Crystal  Symmetry  Case  experiment  Method  Remark  Result
SrPbSb₂O₈  P1̄  -  -  DFT-r2SCAN  -  shear modulus 69 GPa; Young's modulus 179 GPa
BiTi₂O₆  C2/m  -  -  r2SCAN+rVV10  -  volume 11.7 Å³ per atom
Fe₈NiPt₇  P4/mmm  -  -  DFT-r2SCAN  -  bulk modulus 215 GPa
Ag2Zn2SiO5  C2  -  -  DFT-r2SCAN  -  energy of formation -1.56 eV per atom
Hf4FeC3  P63/mmc  -  -  DFT-r2SCAN  -  shear modulus 118 GPa; Young's modulus 288 GPa
Ba₃RuP₃  C2/m  -  -  DFT-r2SCAN  the magnetic order is undecided  net moment 0.00 μB per atom
stannite Cu₂CoGeS₄  -  -  -  HSEsol  -  net moment 0.00 μB per atom
LuMg(NO₃)₅  P1  -  -  G₀W₀@r2SCAN  -  least direct gap by G0W0 from r2SCAN 8.35 eV; excess of the least direct gap over the band gap by G0W0 from r2SCAN 0.07 eV
La₂HfO₅  C2/c  -  -  DFT-r2SCAN  -  volume 14.2 Å³ per atom
Y4N2SeS2  C2/m  (201) surface  -  DFT-r2SCAN  -  surface energy 0.89 J/m²
BiSnGeO₅  P1  -  -  r2SCAN+rVV10  -  energy above competing phases 65 meV/atom
Sc₂Ge₃N₆  P2₁/m  spin-restricted  -  DFT-r2SCAN  -  density 4.85 g/cm³; cohesive energy 5.23 eV/atom
LiNb₃V₈In₄  Pm3̄m  -  -  DFT-r2SCAN  -  largest atomic moment 2.28 μB; magnetisation 0.00 T; size of the spin polarisation at Fermi level 0.00 %; lead of parallel spins over the best other order -364.8 meV per magnetic atom
Cd₂AlAsS₂  Imm2  -  -  r2SCAN+rVV10  -  bulk modulus 66 GPa
BaAl2O4  Pmmn  -  BaAl2O4 (P63): optical gap = 6.5 eV (roughly, at 10 K, by ultraviolet excitation spectroscopy, on a powder)  DFT-r2SCAN  -  theoretical band gap 3.47 eV
L10 FePd (1 0 1)  P4/mmm  -  -  DFT-r2SCAN  -  surface energy 1.79 J/m²
anti-Ruddlesden–Popper Ca4As2O  I4/mmm  -  -  diffusion Monte Carlo on cohesion (with LDA's fixed nodes)  -  cohesive energy by diffusion Monte Carlo 4.18 eV per atom
MgReN3  Cc  -  -  DFT-r2SCAN  -  energy of formation -0.34 eV per atom
V₄PoTe₃  Pmm2  -  -  r2SCAN+rVV10  -  net moment 0.00 μB per atom
Sc8MnRh7  Pm-3m  -  -  DFT-r2SCAN  -  largest atomic moment 3.91 μB; magnetisation 0.16 T; size of the spin polarisation at Fermi level 11 %; lead of parallel spins over the best other order 34 meV per magnetic atom
AgGeSiTe₄  C2/c  -  -  r2SCAN+rVV10  -  density 5.43 g/cm³; energy above competing phases 12 meV/atom; cohesive energy 3.21 eV/atom
ScFeSi  Pnma  double counting: fixed, bands: pbesol, kelvin: 600  -  PBEsol+DMFT at 600 K with a fixed double counting, paramagnetic  -  paramagnet's gap by DMFT 0.0 eV; mass enhancement by DMFT 2.40; electronic heat capacity coefficient γ by DMFT, per formula unit 21.3 mJ/(mol K²); paramagnet's largest lasting local moment along one axis by DMFT 1.10 μB; largest instantaneous local moment along one axis by DMFT 2.03 μB
BaCrMoTe₄  Pnma  -  -  DFT-r2SCAN  -  largest atomic moment 3.30 μB; magnetisation 0.34 T; lead of parallel spins over the best other order 7 meV per magnetic atom
Ge₂WO₅  Pbcn  -  -  DFT-r2SCAN  -  density 5.88 g/cm³; energy above competing phases 217 meV/atom; cohesive energy 5.37 eV/atom
Ba₂Ca₃O₅  I4/mmm  -  -  DFT-r2SCAN  -  energy of formation -2.82 eV per atom
Ta3N5  C2/m  no spin  Ta3N5 (Ti3O5 type, C2/m): density = 10.04 g/cm³ (calculated from lattice constants, electron diffraction)  DFT-r2SCAN  -  density 9.89 g/cm³; cohesive energy 7.17 eV/atom
MnPtCu  Pmmm  -  -  DFT-r2SCAN  -  net moment 0.00 μB per atom
Au₃IrOF₄  P1  -  -  DFT-r2SCAN  -  largest atomic moment 0.56 μB; magnetisation 0.00 T; size of the spin polarisation at Fermi level 0.00 %; lead of parallel spins over the best other order -6 meV per magnetic atom
LiCrB₂O₅(OH)  C2  -  -  r2SCAN+U  -  density 3.55 g/cm³; energy above competing phases 101 meV/atom
Al₄O₅  P3̄  -  -  DFT-r2SCAN  -  volume 9.3 Å³ per atom
KMn4As3  P4/mmm  -  -  r2SCAN+rVV10  -  volume 21.5 Å³ per atom
LaCu₅Si  Cmcm  -  -  DFT-r2SCAN  -  theoretical band gap 0.00 eV